{"formula": "Hf-Ti-In-Al compound HfTiInAl", "sg": "P4mm", "xc": "DFT-r2SCAN", "resistivity from phonons at 300 K (in the basal plane) [μΩ cm]": 15.53, "resistivity from phonons at 300 K (along c) [μΩ cm]": 70.00, "electron-phonon coupling constant λ": 0.332, "electrons' mean free path at 300 K [nm]": 6.117}
{"formula": "Ag-Cu-Al compound AgCu2Al", "sg": "I4/mmm", "xc": "r2SCAN+rVV10", "volume [Å³ per atom]": 13}
{"formula": "Mg-Sc-Pt compound MgScPt", "sg": "Cmcm", "case": "-1.5% biaxial strain in the (001) plane", "xc": "BEEF-vdW", "density of states within about 0.2 eV of the Fermi level [states/eV per atom]": 0.672, "energy relative to the unstrained cell [meV/atom]": 4.525, "mean in-plane stress, positive in tension [GPa]": -2.498}
{"formula": "Na3TaS4 (sodium tantalum sulfide)", "sg": "I-42m", "xc": "DFT-PBEsol", "bulk modulus [GPa]": 24}
{"formula": "L1₂-ordered AgPt3", "case": "+2% uniaxial strain along [110]", "xc": "optB88-vdW", "lowest optical phonon at the zone centre (negative if imaginary) [cm⁻¹]": 108.0}
{"formula": "SeTeW", "sg": "P-3m1", "xc": "optB88-vdW", "volume [Å³ per atom]": 24}
{"formula": "InTaO4 (indium tantalum oxide)", "sg": "C2/m", "expt.": "InTaO4 (P2/c): volume 11.98 Å³/atom (diffraction)", "xc": "r2SCAN+D3(BJ)", "volume [Å³ per atom]": 14}
{"formula": "Bi-I", "case": "-0.8% biaxial strain in the (11-20) plane", "expt.": "unstrained Bi (R-3m): smallest direct gap 0.01 eV (0 K, L-point gap of a semimetal, indirect band overlap)", "xc": "HSE12", "theoretical band gap [eV]": 0.0}
{"formula": "ordered W0.25Mo0.75S2", "sg": "P-6m2", "xc": "HSE06+D3(BJ)", "formation energy [eV per atom]": -1.1}
{"formula": "beta-BW", "case": "+1% uniaxial strain along [001], other dimensions held", "xc": "DFT-HSE06", "density of states within about 0.2 eV of the Fermi level [states/eV per atom]": 0.319, "mean Fermi velocity [10⁵ m/s]": 7.684}
{"formula": "Au-Ni compound Au5Ni", "sg": "P4/mmm", "xc": "HISS", "lowest optical phonon at the zone centre (negative if imaginary) [cm⁻¹]": 49.19}
{"formula": "CGeSi", "sg": "P3m1", "case": "-2% uniaxial strain along [0001]", "xc": "r2SCAN+SOC", "density of states within about 0.2 eV of the Fermi level [states/eV per atom]": 0.167, "uniaxial stress, positive in tension [GPa]": -5.232}